Computed values

At the PET-OMat-S (machine-learned potential) level, Cd2HfTiO6 [R3] shows a volume per atom of 12.3 Å^3/atom.

In the lab, SnS (Fm-3m) shows a volume of 24.39 Å³/atom (diffraction). According to SevenNet-l3i5 (machine-learned potential), rock-salt stannous sulfide has a volume per atom of 25.0 Å^3/atom.

At the PET-OMat-S (machine-learned potential) level, Ag2Sn3 [P-3m1] (remark: doubtful: it relaxed to a cell whose proportions differ from the given one's by over 8%) shows a volume per atom of 25.1 Å^3/atom.

At the PBE+D3(BJ) level, NiSbTe4 [P2/m] (biaxial ε_∥ = +1.6%, (010) plane) shows a volume per atom of 26.4 Å^3/atom.

At the DFT (PBEsol) level, MnMoN2 [P-6m2] (at 3 GPa) shows a volume per atom of 8.9 Å^3/atom.

At the DFT (PBEsol) level, ordered MgS0.5Se0.5 [P6_3mc] shows a volume per atom of 24.3 Å^3/atom.

At the GFN1-xTB (tight binding) level, Nb2Se5 [I4/mmm] (at 2 GPa) (remark: doubtful: it relaxed to a cell whose proportions differ from the given one's by over 8%) shows a volume per atom of 35.9 Å^3/atom.

According to DFT (PBE), ordered Si0.5Ge0.5 [Cm] (biaxial ε_∥ = +1%, (001) plane) has a volume per atom of 22.4 Å^3/atom.

According to PET-OMAD-S (machine-learned potential), ZrCo6Ge3Si3 [P-6m2] (at 1.5 GPa) has a volume per atom of 12.2 Å^3/atom.

According to MACE-MPA-0 (machine-learned potential), WRe2O9 [P4/mmm] has a volume per atom of 13.9 Å^3/atom.

At the PET-MAD-S 1.6 (machine-learned potential) level, ZrAlB4 [Pmmm] (+1% biaxial strain in the (001) plane) shows a volume per atom of 9.8 Å^3/atom.

According to DFT (PBEsol), TaHfW2N4 [Pmm2] (Pmm2-type order, 44% pairs of dissimilar atoms) has a volume per atom of 10.5 Å^3/atom.

At the DFT (PBEsol) level, PtCo3SiS2 [R-3m] (at 20 GPa) shows a volume per atom of 11.8 Å^3/atom.

At the DFT (PBE) level, Co2ZrSi6 [P-3m1] shows a volume per atom of 14.7 Å^3/atom.

At the DFT (PBEsol) level, TiZrO4 [R-3m] (at 9 GPa) shows a volume per atom of 9.6 Å^3/atom.

When Li2MgPb (Fm-3m) is measured, the volume is 19.49 Å³/atom (diffraction). At the DFT (PBEsol) level, Li2MgPb [Fm-3m] shows a volume per atom of 19.1 Å^3/atom.

At the PBE+D4 level, GaAlNSb [R3m] (at 2 GPa) shows a volume per atom of 17.5 Å^3/atom.

Measurements on BN (F-43m) find a volume of 5.91 Å³/atom (diffraction). According to DFT (r2SCAN), BN (boron nitride) [F-43m] has a volume per atom of 5.9 Å^3/atom.

According to DFT (LDA), SbBN2 [P-6m2] has a volume per atom of 11.8 Å^3/atom.

According to SevenNet-l3i5 (machine-learned potential), MgFeO3 [R-3] (+1% biaxial strain in the (0001) plane) has a volume per atom of 10.6 Å^3/atom.

At the PET-OMAD-S+D3(BJ) (machine-learned potential) level, Ga3AlP3As [Cm] (+1.6% biaxial strain in the (001) plane) shows a volume per atom of 20.5 Å^3/atom.

In experiments on NaZn13 (Fm-3c), the volume is 16.55 Å³/atom (diffraction). According to DFT (PBEsol), NaZn13 [Fm-3c] has a volume per atom of 15.6 Å^3/atom.

At the DFT (r2SCAN) level, MgCdGa2Al2O8 [Imm2] (uniaxial strain ε = -2% along [100]) shows a volume per atom of 10.4 Å^3/atom.

At the DFT (PBE) level, MgV2O6 [C2/m] (at 10 GPa) shows a volume per atom of 11.6 Å^3/atom.

According to DFT (PBE), ordered Ta0.25Nb0.75Sb [Pmm2] has a volume per atom of 21.4 Å^3/atom.

According to MACE-MPA-0 (machine-learned potential), Pb2ZrTiO6 (lead zirconate titanate 50/50) [Amm2] (remark: doubtful: it relaxed to a cell whose proportions differ from the given one's by over 8%) has a volume per atom of 14.9 Å^3/atom.

According to PET-MAD-S 1.6 (machine-learned potential), AgCu2Sn [F-43m] has a volume per atom of 15.8 Å^3/atom.

At the DFT (PBEsol) level, In2Cu [Fm-3m] shows a volume per atom of 20.5 Å^3/atom.

Experimentally, unstrained GaN (P63mc) has a volume of 11.52 Å³/atom (diffraction). At the GFN1-xTB (tight binding) level, zinc-blende GaN [F-43m] (+1.6% biaxial strain in the (001) plane) shows a volume per atom of 13.1 Å^3/atom.

When Ag (Fm-3m) at ambient pressure is measured, the volume is 16.87 Å³/atom (diffraction). According to optB88-vdW, Ag (metallic silver) [R-3m] (at 8 GPa) has a volume per atom of 16.8 Å^3/atom.

According to DFT (r2SCAN), MgSiSb2 [P3m1] has a volume per atom of 30.8 Å^3/atom.

According to PET-MAD-S 1.6 (machine-learned potential), double perovskite Rb2AgSbCl6 (biaxial ε_∥ = -1.2%, (111) plane) has a volume per atom of 29.7 Å^3/atom.